{"formula": "orthorhombic Sr2Zn3", "sg": "Immm", "xc": "HSE", "DOS within ~0.2 eV of EF [states/eV per atom]": 0.463}
{"formula": "Hf2NSe", "sg": "R3m", "xc": "r²SCAN", "DOS within ~0.2 eV of EF [states/eV per atom]": 0.547, "mean Fermi velocity ⟨vF⟩ [10⁵ m/s]": 4.775, "directionally averaged bare plasma frequency [eV]": 5.122, "intraband plasma energy for polarisation parallel to the basal plane [eV]": 5.006, "c-axis unscreened plasma energy [eV]": 5.347, "(ρλ)_avg over directions [10⁻¹⁶ Ω m²]": 10.57}
{"formula": "rhombohedral CoLa2Si", "sg": "R3m", "xc": "HSE", "DOS within ~0.2 eV of EF [states/eV per atom]": 0.486, "mean Fermi velocity ⟨vF⟩ [10⁵ m/s]": 3.435}
{"formula": "rhombohedral C5HfNb2Si2", "sg": "R3m", "xc": "MN15-L", "remark": "doubtful: the average over energy may be far from the value at the Fermi level itself, and can even change the other way", "DOS within ~0.2 eV of EF [states/eV per atom]": 0.353}
{"formula": "cubic FeOSc3", "sg": "Pm-3m", "case": "-1% equibiaxial strain in (111)", "xc": "AM05", "DOS within ~0.2 eV of EF [states/eV per atom]": 1.194, "spin polarization near EF [%]": 16.29, "maximum site-projected spin moment [μB]": 2.281}
{"formula": "cubic Hf2PtW", "sg": "Fm-3m", "xc": "HSE", "DOS within ~0.2 eV of EF [states/eV per atom]": 0.206, "mean Fermi velocity ⟨vF⟩ [10⁵ m/s]": 4.295}
{"formula": "MnP-type NiSi", "sg": "Pnma", "case": "+1% uniaxial strain along [100]", "xc": "r²SCAN+rVV10", "DOS within ~0.2 eV of EF [states/eV per atom]": 0.235, "total energy per atom referenced to zero strain [meV per atom]": 0.760, "uniaxial stress (+ tensile, − compressive) [GPa]": 2.066}
{"formula": "D022 Al3Ti", "xc": "LAK", "DOS within ~0.2 eV of EF [states/eV per atom]": 0.396, "mean Fermi velocity ⟨vF⟩ [10⁵ m/s]": 5.168}
{"formula": "tetragonal F4Nb", "sg": "I4/mmm", "case": "uniaxial strain ∥ [100]: -2%", "xc": "rVV10", "DOS within ~0.2 eV of EF [states/eV per atom]": 0.667, "total energy per atom referenced to zero strain [meV per atom]": 5.113, "uniaxial stress (+ tensile, − compressive) [GPa]": -6.254}
{"formula": "tetragonal InPd5Se", "sg": "P4/mmm", "xc": "r²SCAN", "DOS within ~0.2 eV of EF [states/eV per atom]": 0.451}
{"formula": "L11 PtPd", "sg": "R-3m", "xc": "HISS", "DOS within ~0.2 eV of EF [states/eV per atom]": 1.041, "mean Fermi velocity ⟨vF⟩ [10⁵ m/s]": 5.094}
{"formula": "gamma′-AlNi3", "case": "+3.6% equibiaxial strain in (110)", "xc": "HISS", "DOS within ~0.2 eV of EF [states/eV per atom]": 0.244, "spin polarization near EF [%]": 16.92, "maximum site-projected spin moment [μB]": 0.607, "total energy per atom referenced to zero strain [meV per atom]": 29.91, "half-trace of the in-plane stress tensor (compression negative) [GPa]": 10.97, "observed": "unstrained AlNi3 (cubic Cu3Au type (L1_2), Pm-3m): ordered moment = 0.075 μB (for Ni, magnetisation)"}
{"formula": "trigonal HfSSe5V2", "sg": "P3m1", "xc": "DFT-LDA", "DOS within ~0.2 eV of EF [states/eV per atom]": 0.482, "spin polarization near EF [%]": 32.94, "maximum site-projected spin moment [μB]": 0.934}
{"formula": "hexagonal GaHf2N", "sg": "P6_3/mmc", "case": "uniaxial strain ∥ [1-100]: +1.5%", "xc": "r²SCAN", "remark": "doubtful", "DOS within ~0.2 eV of EF [states/eV per atom]": 0.290}
{"formula": "tetragonal CuMoNb2Ru4", "sg": "P4/mmm", "case": "keeping the Nb2MoRu4Ag lattice", "xc": "r²SCAN", "DOS within ~0.2 eV of EF [states/eV per atom]": 0.674}
{"formula": "ScZrAg4Ga2", "sg": "P-6m2", "xc": "HSE", "DOS within ~0.2 eV of EF [states/eV per atom]": 0.236}
{"formula": "tetragonal CaGe2IrRu", "sg": "I-4m2", "case": "keeping the CaCoRuGe2 lattice", "xc": "HISS", "DOS within ~0.2 eV of EF [states/eV per atom]": 0.328}
{"formula": "Sc2RuCo", "sg": "P4/mmm", "xc": "AM05", "DOS within ~0.2 eV of EF [states/eV per atom]": 0.644, "mean Fermi velocity ⟨vF⟩ [10⁵ m/s]": 3.923}
{"formula": "Sr2ZnGa3Al4", "sg": "P-4m2", "xc": "r²SCAN+SOC", "DOS within ~0.2 eV of EF [states/eV per atom]": 0.176}
{"formula": "tetragonal In3NSb2", "sg": "I-4m2", "xc": "TM", "DOS within ~0.2 eV of EF [states/eV per atom]": 0.271}
{"formula": "tetragonal AuHf2V", "sg": "P4/mmm", "xc": "WC", "remark": "doubtful: the average over energy may be far from the value at the Fermi level itself, and can even change the other way", "DOS within ~0.2 eV of EF [states/eV per atom]": 1.109}
{"formula": "cubic F6RbTc", "sg": "Fm-3m", "case": "+3% equibiaxial strain in (110)", "xc": "r²SCAN+rVV10", "remark": "doubtful: the average over energy may be far from the value at the Fermi level itself, and can even change the other way", "DOS within ~0.2 eV of EF [states/eV per atom]": 2.076}
{"formula": "cubic AgCu2", "sg": "Fd-3m", "case": "keeping the Cu2In lattice", "xc": "rMS-RPBEl", "DOS within ~0.2 eV of EF [states/eV per atom]": 0.334}
{"formula": "BaPdAgGa", "sg": "R3m", "xc": "MS1", "DOS within ~0.2 eV of EF [states/eV per atom]": 0.544, "mean Fermi velocity ⟨vF⟩ [10⁵ m/s]": 5.738}
{"formula": "tetragonal Al2NP", "sg": "P-4m2", "case": "uniaxial strain ∥ [100]: -2.4%", "xc": "DFT-LDA", "remark": "doubtful: the average over energy may be far from the value at the Fermi level itself, and can even change the other way", "DOS within ~0.2 eV of EF [states/eV per atom]": 0.130}
{"formula": "B2 PdCu", "sg": "Pm-3m", "xc": "r²SCAN", "DOS within ~0.2 eV of EF [states/eV per atom]": 0.819, "mean Fermi velocity ⟨vF⟩ [10⁵ m/s]": 3.448, "directionally averaged bare plasma frequency [eV]": 5.968, "(ρλ)_avg over directions [10⁻¹⁶ Ω m²]": 9.697}
{"formula": "cubic Cu4InSc", "sg": "F-43m", "case": "uniaxial strain ∥ [001]: +0.8%", "xc": "OFR2", "DOS within ~0.2 eV of EF [states/eV per atom]": 0.106, "total energy per atom referenced to zero strain [meV per atom]": 0.274, "uniaxial stress (+ tensile, − compressive) [GPa]": 1.156}
{"formula": "trigonal Al3CuPt2", "sg": "P-3m1", "xc": "rSCAN", "DOS within ~0.2 eV of EF [states/eV per atom]": 0.209}
{"formula": "rhombohedral AgAu2Si", "sg": "R-3m", "xc": "HSE", "DOS within ~0.2 eV of EF [states/eV per atom]": 0.291, "mean Fermi velocity ⟨vF⟩ [10⁵ m/s]": 9.721}
{"formula": "tetragonal InZn", "sg": "I4_1/amd", "case": "keeping the InSn lattice", "xc": "GGA-PBEsol", "DOS within ~0.2 eV of EF [states/eV per atom]": 0.470, "mean Fermi velocity ⟨vF⟩ [10⁵ m/s]": 12.43, "directionally averaged bare plasma frequency [eV]": 8.886, "intraband plasma energy for polarisation parallel to the basal plane [eV]": 9.193, "c-axis unscreened plasma energy [eV]": 8.239, "(ρλ)_avg over directions [10⁻¹⁶ Ω m²]": 8.275}
{"formula": "tetragonal Ag2CuMo2", "sg": "I4mm", "case": "[001] axis strained by +2.4%, remaining dimensions unchanged", "xc": "r²SCAN", "DOS within ~0.2 eV of EF [states/eV per atom]": 0.690, "total energy per atom referenced to zero strain [meV per atom]": 5.433, "uniaxial stress (+ tensile, − compressive) [GPa]": 4.644}
{"formula": "tetragonal InMgPdTi", "sg": "P4mm", "case": "keeping the MgTiCuIn lattice", "xc": "LAK", "DOS within ~0.2 eV of EF [states/eV per atom]": 0.780, "mean Fermi velocity ⟨vF⟩ [10⁵ m/s]": 3.170}